First-principles data

Formula	Space group	Case	Theory	Volume [Å³ per atom]	experiment
MgSbS₂Br	No. 12	-	PET-OMAD-S (machine-learned potential)	22.7	-
Zr₂In	No. 139	-	LDA	21.3	-
EuMg₂Au	No. 63	-	HSE	25.7	-
SbAs3O2S4	Cm	-	HSE06+D3(BJ)	18.7	-
SrAlO₃	No. 221	-	HSE	10.9	-
MgPdZn₂	No. 123	-	vdW-DF-cx	14.9	-
Ruddlesden-Popper dibarium stannate	No. 139	+4.5% uniaxial strain along [100]	PET-MAD-S 1.6 (machine-learned potential)	16.9	unstrained Ba2SnO4 (I4/mmm): volume 16.17 Å³/atom (diffraction)
Pt₃Se₂	No. 155	-	WC	18.8	-